{"compound": "Al₃V", "space_group": "I4/mmm", "system": "randomly distributed substitutional Al on V sites, DO22 structure, 6.2 defects/100 lattice sites = 25% of V positions, stationary atoms, avg. over all directions", "method": "r2SCAN + Kubo-Greenwood on PBEsol geometries", "remark": "not checked against measurements; unreliable and perhaps mostly an artifact, as the method gives even the perfect crystal a sizable resistivity; the host has few or slow carriers, so it may be off severalfold", "residual electrical resistivity [micro-ohm cm]": 243, "ratio of residual resistivity ρ_0 to defect content [μΩ cm per % of sites]": 39}
{"compound": "structurally rearranged NH₂- and NH-functionalized amorphous Si₃N₄ with chlorine in place of 0.9 NH₂ groups per square nanometer", "system": "surface unit cell of 1.16 nm²", "method": "r2SCAN+rVV10", "remark": "one patch of a glass that a learned potential made", "highest occupied state of the slab's upper half relative to the vacuum level [eV]": -5.26, "lowest unoccupied state in the upper half of the slab, referenced to the vacuum level [eV]": -0.93}
{"compound": "H loss from CH₃* to give CH₂* and H* on the Si-terminated (210) facet of HfSi (axis convention b < c < a)", "method": "RPBE//rev-vdW-DF2", "remark": "not checked against measurements", "reaction energy with each species adsorbed separately [eV]": -0.04}
{"compound": "CH₃C(O)CH₂O(ads) → CH₂C(O)CH₂O(ads) + H(ads) on the Cu(111) surface", "method": "optB88-vdW//rev-vdW-DF2", "remark": "the same calculation in rev-vdW-DF2 missed its lab check", "E_TS − E_IS, with the adsorbed reactant as initial state [eV]": 1.20}
{"compound": "gaseous MoSF2", "system": "name: difluorosulfidomolybdenum", "method": "r2SCAN-D4//ωB97X-D3(BJ)", "remark": "not checked against measurements", "vertical ionization energy [eV]": 9.20, "adiabatic IE [eV]": 8.82, "VEA [eV]": 1.66, "adiabatic electron affinity E_ea [eV]": 2.04, "vertical detachment energy (VDE) of the anion [eV]": 2.22}
{"compound": "low-density non-crystalline InGaZnO₄ (mass density 5.53 g/cm³)", "system": "O atom (bonded to 1 Ga and 3 Zn; 2.75 Å from the defect) at interstitial H (charge +1; as a hydroxyl; nearest metals Zn at 2.4 Å, Zn at 2.4 Å, Zn at 2.4 Å, Ga at 2.4 Å and In at 2.7 Å)", "method": "HSE06 on r2SCAN geometries", "remark": "such values missed their lab check; a learned potential made the glass", "¹⁷O QCC (C_Q) [MHz]": 2.21}
{"compound": "a-Al₂O₃ (7.2 OH/nm²)", "system": "reaction [C2H3O2]* + MoCl5 → Cl* + [C2H3O2]MoCl4* at a full inhibitor layer of acetic acid (bound by AcOH + OH* → C2H3O2* + H2O; 5.4 per nm²), 10 Pa gas pressure, 1.11 nm² cell", "method": "transition-state theory on HSE06-D3(BJ)//r2SCAN+rVV10", "remark": "not checked against measurements; an unconfirmed saddle; one patch of a glass that a learned potential made; other bonds change too; the reference layer relaxed to a lower form; the slab has a lower form; with estimated vibrations", "E_a(from adsorbed state, 400 °C) in the Arrhenius rate law [eV]": 2.31, "common logarithm of the forward reaction rate coefficient (per second, from the adsorbed state) at 400 °C": -4.1, "log10 of the backward rate constant (s⁻¹) at 400 °C": 3.9, "base-10 logarithm of the per-site forward rate in s⁻¹ at 400 °C, assuming no reverse reaction": -11.1}
{"compound": "Pd5AgP", "space_group": "P4/mmm", "system": "r2SCAN structure", "method": "HSE06 + Boltzmann transport with a constant mean free path", "remark": "not checked against measurements", "transverse orbital magnetoresistance ratio averaged over three axes for field times mean free path of 100 T nm [%]": 1.3, "transverse orbital magnetoresistance ratio averaged over three axes for field times mean free path of 1000 T nm [%]": 52, "three-axis-averaged longitudinal orbital magnetoresistance at Bλ = 100 T·nm [%]": 0.29, "three-axis-averaged longitudinal orbital magnetoresistance at Bλ = 1000 T·nm [%]": 6.8}
{"compound": "I in place of one Ru atom 4.6 Å below the Ru(10-10) surface", "method": "RPBE on rescaled rev-vdW-DF2 geometries", "remark": "the same calculation in rev-vdW-DF2 missed its lab check on pure metals", "I-for-Ru substitutional energy with μ(I) = E(HI, gas) − ½E(H₂, gas) and μ(Ru) = E(solid Ru) per atom [eV]": 4.24}
{"compound": "4H-SiC", "space_group": "P6₃mc", "system": "rhodium atom occupying a silicon lattice site, Wyckoff 2b site with 4 C neighbours, mean distance 1.89 Å, under the most favourable growth conditions, Δμ_Rh = -1.1 eV and Δμ_Si = -0.59 eV relative to the elemental phases", "method": "r2SCAN with HSE06 band edges", "remark": "an unsure finite-size correction; not checked against measurements", "ΔE_f(q = -3) with the Fermi energy at the VBM [eV]": 13.91}
{"compound": "the reaction Al(CH3)2Cl* → Al(CH3)2* + Cl* on Al-terminated θ-CuAl2(001)", "method": "harmonic transition-state theory on r2SCAN+rVV10//rev-vdW-DF2", "remark": "the same calculation in rev-vdW-DF2 missed its lab check on barriers", "log10 of the forward rate constant in s⁻¹ at 200 °C": 7.0, "log10 of the forward rate constant in s⁻¹ at 300 °C": 8.0, "log10 of the forward rate constant in s⁻¹ at 400 °C": 8.6, "log10 of the reverse rate constant in s⁻¹ at 300 °C, per site at unit coverages": 11.1, "log10 of the reactive sticking coefficient at 300 °C": 0.0}
{"compound": "amorphous HfO2 with 6.7 OH per nm²", "system": "reaction [C2H3O2]* + Hf(MeCp)2Me(OMe) → Me* + [C2H3O2]Hf(MeCp)2(OMe)* (Hf(MeCp)2Me(OMe) = methoxo(methyl)bis(methylcyclopentadienyl)hafnium) at a full inhibitor layer of acetic acid (bound by AcOH + OH* → C2H3O2* + H2O; 6.7 per nm²), less one molecule per cell,, 1.19 nm² cell", "method": "ωB97M-V//r2SCAN+rVV10", "remark": "not checked against measurements; one patch of a glass that a learned potential made", "ΔE_TS (vs. separated reactants) [eV]": 0.77, "reaction barrier from the adsorbed state [eV]": 1.65, "energy of the adsorbed products relative to the separated reactants [eV]": 0.27}
{"compound": "amorphous indium gallium zinc oxide with an atomic ratio of In:Ga:Zn = 2:1:1", "system": "In atom (neighbours O at 2.09, 2.14, 2.17, 2.23, 2.26 and 2.33 Å; nearest metal In at 3.23 Å), quenched, defect-free, sample ID 5", "method": "LAK ΔSCF on r2SCAN geometries", "remark": "not checked against measurements; a learned potential made the glass", "XPS chemical shift ΔE_b of the In 3d level relative to its mean in the defect-free film [eV]": 0.11}
{"compound": "gas-phase reaction Ru(CO)4(CNMe) → Ru(CO)3(CNMe) + CO", "system": "CNMe: methyl isocyanide", "method": "a collision-limit estimate on ωB97M-V//PBE0-D3(BJ)", "remark": "not checked against measurements", "upper limit of log10 k∞ (k∞ in s⁻¹) at 200 °C": 4.6, "upper limit of log10 k∞ (k∞ in s⁻¹) at 300 °C": 7.0, "upper limit of log10 k∞ (k∞ in s⁻¹) at 400 °C": 8.7}
{"compound": "clean (100) surface of TiN", "system": "reaction Mo(MeCp)(CO)2(NO) → O* + C8H7MoNO2* (Mo(MeCp)(CO)2(NO) = dicarbonyl(methylcyclopentadienyl)(nitrosyl)molybdenum) at a full inhibitor layer of acetylacetone (enol) (bound by Hacac → C5H7O2* + ½ H2; 3.4 per nm²), 1.78 nm² surface unit cell", "method": "r2SCAN+rVV10", "transition-state N–O distance (reacting atoms) [angstrom]": 1.64, "transition-state N–Ti distance (reacting atoms) [angstrom]": 3.31, "transition-state O–Ti distance (reacting atoms) [angstrom]": 1.77}
{"compound": "HfZrO4", "space_group": "Pc", "system": "Zn on Hf's site, an ordered alloy, in its lowest form at each charge", "method": "DD-r2SCAN", "remark": "not checked against measurements", "Ω_rel for q = -2 with E_F at the valence-band maximum [Å³]": 3.0, "relaxation volume ΔV_rel of the -2 charge state, Fermi energy at the conduction band edge [Å³]": -1.4, "biaxial strain coefficient of the formation energy ((001) plane, tensile strain positive) in charge state -2, Fermi energy at the valence-band maximum [meV/%]": -28, "linear coefficient of E_f(ε) for uniaxial stress in the [100] direction, ε > 0 in tension, charge state -2, ε_F at the VBM [meV/%]": 29}
{"compound": "Li₂AgIn", "space_group": "F4̄3m", "measured": "a = 6.572 Å (diffraction)", "method": "PBEsol", "lattice parameter along the a axis [angstrom]": 6.4837}
{"compound": "rutile (TiO₂)", "system": "interstitial arsenic, Δμ_i = 0 for all elements, relative to the elemental phases", "method": "rev-vdW-DF2 with HSE06 band edges", "remark": "a lower state may be missing; an unsure finite-size correction; not checked against measurements", "defect formation energy E^f for a mid-gap Fermi level [eV]": -0.59, "stable charge state q at midgap E_F [e]": 5}
{"compound": "the gas-phase ligand exchange TiBr4 + SiH2Cl2 → TiBr3Cl + SiH2BrCl", "method": "PBE0-D3(BJ)//ωB97X-D3(BJ)", "remark": "not checked against measurements", "activation enthalpy ΔH‡ at 298 K for the singlet pathway from isolated reactants [kJ mol⁻¹]": 92.4}
{"compound": "La5Ru3Al2", "space_group": "I213", "system": "r2SCAN structure", "method": "HSE06", "average Fermi velocity [×10⁵ m/s]": 3.07}
{"compound": "tetragonal (P42/nmc) HfO2 with Y on 6.25% of the cation sites and compensating vacancies on 1.56% of the O sites", "system": "clamped to the polar phase's (111) plane at +1% biaxial strain, in its own lowest orientation, one quasi-random Hf30Y2O63 cell", "method": "r2SCAN+rVV10", "remark": "the tetragonal cell is distorted, and is tetragonal only on average", "Born effective charge Z* of Y (average) [e]": 3.95, "Born effective charge Z* of Hf (average) [e]": 5.19, "Born effective charge Z* of O (average) [e]": -2.60}
{"compound": "alpha-quartz SiO₂", "system": "interstitial fluorine neighboring an arsenic atom occupying a silicon lattice site, defect charge +1, electron spin 1/2, point symmetry ~C1", "method": "PBEsol on HSE06 geometries", "combined contribution of all arsenic atoms to the net spin magnetisation [electrons]": 0.00, "combined contribution of all fluorine atoms to the net spin magnetisation [electrons]": 0.47, "combined contribution of all oxygen atoms to the net spin magnetisation [electrons]": 0.53, "combined contribution of all silicon atoms to the net spin magnetisation [electrons]": 0.00}
{"compound": "Ni(CH₂CHCH₂)₂(g) + 6 SiH₂Cl₂(g) → NiSi₂(s) + 4 SiHCl₃(g) + 2 CH₃CHCH₂(g) + 3 H₂(g)", "method": "r2SCAN+rVV10//rev-vdW-DF2", "remark": "this method missed its lab check, putting depositions too far uphill", "ΔE_rxn (electronic) [eV]": -3.33, "reaction free energy at 200 °C with each gas at 1 bar [eV]": -4.23, "reaction free energy at 300 °C with each gas at 1 bar [eV]": -4.42, "reaction free energy at 400 °C with each gas at 1 bar [eV]": -4.62}
{"compound": "gaseous GaMe2⁺", "system": "singlet, cation of: dimethylgallium", "method": "ωB97X-D3(BJ)", "Hirshfeld charge on Ga [e]": 0.87, "Hirshfeld charge on each CH3 ligand [e]": 0.06}
{"compound": "NiAl", "space_group": "Pm3̄m", "system": "interstitial argon diffusion", "method": "r2SCAN+rVV10 on rescaled r2SCAN geometries", "remark": "not checked against measurements; the small cell strains the interstitial, raising its energy; the small cell strains the saddle, raising its energy", "3D migration energy barrier E_m without zero-point correction [eV]": 0.18, "activation energy for three-dimensional migration including r2SCAN zero-point energy [eV]": 0.16}
{"compound": "amorphous Ga-Zn oxide (Ga:Zn = 1:5)", "system": "Zn atom (bonded to 3 O and 1 H; to 4 O without the defect; 1.80 Å from the defect) at interstitial H (charge -1; as H on metal; nearest metals Zn at 1.6 Å, Zn at 1.8 Å, Zn at 2.6 Å, Ga at 2.9 Å and Zn at 3.2 Å)", "method": "HSE06 on r2SCAN geometries", "remark": "such values missed their lab check; a learned potential made the glass; usually not the lowest form at this charge", "QCC C_Q for Zn-67 [MHz]": 42.7}
{"compound": "Ir", "space_group": "Fm3̄m", "system": "substitutional Li solute on the Ir site at a coherent (111) twin boundary", "method": "r2SCAN", "remark": "this method missed its lab check", "Δγ per 1% of sites (dilute random solution estimate) [mJ/m²]": -10.5}
{"compound": "Ti₂AlN", "space_group": "P6₃/mmc", "system": "silicon diffusion via vacancies, occupying the Al lattice site, associated with a missing Al atom", "method": "PBEsol on r2SCAN geometries", "remark": "not checked against measurements; activation energies built on it missed their lab check", "activation energy for migration within the (001) plane [eV]": 0.81, "highest saddle-point energy for solute jumps, relative to the most stable solute–vacancy pair [eV]": 0.66}
{"compound": "fluorinated monoclinic ZrO2(-111), with 18.0 F per nm²", "system": "reaction Zr* + 4 F* + C2H6(g) → Zr vacancy + ZrF3(C2H5)(g) + HF(g) at a top Zr atom (originally bonded to already come out onto the surface, 6.4 Å from its site, and has 6 F), in a rebuilt form of the surface, 1.33 nm² cell", "method": "rev-vdW-DF2//r2SCAN+rVV10", "remark": "r2SCAN+rVV10 missed its lab check on which materials etch; the surface has many rebuilt forms, and lower ones may exist; the surface is metastable, as it has a lower form", "energy change of the overall reaction per etched atom [eV]": 4.39}
{"compound": "an antiparallel bilayer of HfS2 midway between AbC AcB and AbC BaC stacking", "system": "at -4% biaxial strain, sites lettered from the bottom, anions in capitals", "method": "LDA", "remark": "not checked against measurements", "energy difference relative to the AbC AcB stacking configuration [meV per unit cell]": 10.08, "interlayer distance between facing atomic planes [angstrom]": 2.927}
{"compound": "gaseous tris(tert-butoxo)bismuth (Bi(OtBu)3)", "system": "O atom (bonded to C and Bi; one of 3 alike), isolated molecule", "method": "RPBE ΔSCF on r2SCAN+rVV10 geometries", "remark": "its lab check passed, but lacked some of these elements", "O 1s core-electron binding energy (CEBE) relative to vacuum after calibration to a single measured line [eV]": 535.85, "oxygen 1s core-electron binding energy shift (ΔCEBE) from O bonded to 2 H in gaseous H₂O [eV]": -4.05}
{"compound": "an O vacancy near the interface of SiO2 on the polar faces of GaN", "system": "3.6 Å into the amorphous SiO2 from interface 1, the Ga face, (0001), of GaN against SiO2, at a site bonded to 2 Si", "method": "HSE06", "remark": "one site in one model; a metastable level; a nearby site is lower; a lower state of another sort isn't counted; this method missed its lab check; includes rebonding", "trap energy E_T − E_v in GaN band-edge reference, vertical transition 0 → +1 [eV]": -0.18, "energy gained by relaxing the defect in charge state +1 from the geometry of charge state 0 [eV]": 2.34, "ΔQ (+1/0) [amu^½ Å]": 17.1}